DFT results

- manganese sulfide (I4/mmm, tetragonal): PBEsol calculated density 4.771 g cm⁻³, mean nearest-neighbor separation 2.472 Å, average distance between Mn and its 6 nearest neighbours 2.474 Å [measured: MnS (rock salt, Fm-3m): density 4.0546 g/cm³ (298 K, X-ray density)]
- CdZnSeTe (R3m, rhombohedral), neutral Se antisite on the Te site, supercell size: 28 atoms, reference: pure elements: PBE (remark: doubtful: it includes the strain energy of another functional's geometry) defect formation enthalpy ΔH_f -0.76 eV
- clinopyroxene magnesium metagermanate (C2/c, monoclinic), Li on the Mg site (site 1 of 2), with 25% lithium: revPBE+D3 net μ_spin per cell 1 μ_B, largest local spin magnetic moment μ_spin 0.256 μ_B
- Cd3HgS2Se2(010) (Cm, monoclinic), slab thickness = 8.6 Å: PBE+D3 (remark: doubtful: it includes the strain energy of another functional's geometry) surface energy per unit area 0.39 J/m2
- KSb2 (Fd-3m), neutral K vacancy, 24-atom cell, K-rich: PBEsol (remark: doubtful: the k-mesh, or the interpolation on it, may be too coarse) defect formation enthalpy ΔH_f 1.97 eV
- B2TaNbO8 (I-4m2, tetragonal), neutral Ta antisite on the Nb site, supercell size: 48 atoms, reference: pure elements: SevenNet-0 (machine-learned potential) defect formation enthalpy ΔH_f -1.15 eV
- molybdenum ditelluride, neutral vacant Mo site in a sheet, supercell of 36 atoms, under tellurium-rich conditions: PET-OMat-S (machine-learned potential) defect formation enthalpy ΔH_f 2.21 eV
- alpha-calcium fluoride, neutral vacant F site, 24 atoms/cell: PBE net μ_spin per cell 1 μ_B, largest local spin magnetic moment μ_spin 0.031 μ_B
- Li6MnCl8 (Fm-3m, cubic): MACE-MPA-0 (machine-learned potential) bulk modulus B_0 34 GPa
- ScYO3 (C2/m), (100) surface, 17.5 Å film: RPBE conduction band minimum below the vacuum level 1.91 eV
- AlInGaB3N3P3 (P3, trigonal): BLYP (remark: doubtful: it includes the strain energy of another functional's geometry) enthalpy of formation -0.42 eV per atom
- TaWMoP3 (P3m1, trigonal), neutral W antisite on the Ta site, 24 atoms/cell: PBE D(E) averaged from about 0.4 eV below to about 0.4 eV above E_F 0.423 states/eV per atom
- Mg2Cu3Ag (R-3m, rhombohedral), neutral Cu antisite on the Ag site, supercell size: 24 atoms, reference: pure elements: SevenNet-l3i5 (machine-learned potential) defect formation enthalpy ΔH_f -0.11 eV
- NaCl-type tin antimonide(001), slab thickness = 9.1 Å: PBEsol D(E) averaged from about 0.2 eV below to about 0.2 eV above E_F 0.600 states/eV per atom
- Ba3SrZr4O12 (Im-3m, cubic): SevenNet-0+D3(BJ) (machine-learned potential) cell volume per atom 15.0 Å^3/atom
- NaCuHf2Se5 (Cmcm): PBE cell length a 3.814 Å, b lattice parameter 14.09 Å, c 16.37 Å, calculated density 6.333 g cm⁻³, mean nearest-neighbor separation 2.629 Å, average distance between Na and its 6 nearest neighbours 3.136 Å [measured: a = 3.782, b = 13.566, c = 16.207 Å (diffraction, on the paper's own axes)]